DFT results

According to HSE06, ordered Cd₀.₂₅Zn₀.₇₅Sb₂ (space group C2, monoclinic) has a calculated least direct gap of 1.17 eV.

At the r2SCANh level, rubidium mercury gallium oxide (RbHg₂GaO₄) (space group P4₂/n, tetragonal) shows a calculated least direct gap of 3.28 eV, a density of 5.62 g/cm³ and an energy above competing phases of 167 meV/atom.

According to HSE06, TiAuGa intermetallic (space group F4̄3m, cubic) has a calculated least direct gap of 1.37 eV.

At the HSE06 level, copper mercury indium telluride (CuHg₂InTe₄) (space group I4̄2m, tetragonal) shows a calculated least direct gap of 0.48 eV, a density of 6.89 g/cm³ and an energy above competing phases of 3 meV/atom.

At the HSE06 level, ordered GeSe₀.₅S₀.₅ (space group P2₁/m, monoclinic) shows a calculated least direct gap of 0.59 eV and a calculated band gap with spin-orbit coupling of 0.43 eV. In the lab, GeSe0.5S0.5 (alloy, Pnma) shows a smallest direct gap of 1.38 eV (polarised absorption and photoreflectance) and a band gap of 1.38 eV (polarised absorption and photoreflectance).

At the r2SCAN level, CaSiTeO₆ (space group P6̄c2, hexagonal) shows a calculated least direct gap of 4.48 eV.

According to HSE06, potassium thorium fluoride (K₇Th₆F₃₁) (space group R3, rhombohedral) has a calculated least direct gap of 9.21 eV.

According to HSE06, silver indium molybdenum oxide (AgInMo₂O₈) (space group P2/c, monoclinic) has a calculated least direct gap of 3.42 eV and a density of 5.94 g/cm³.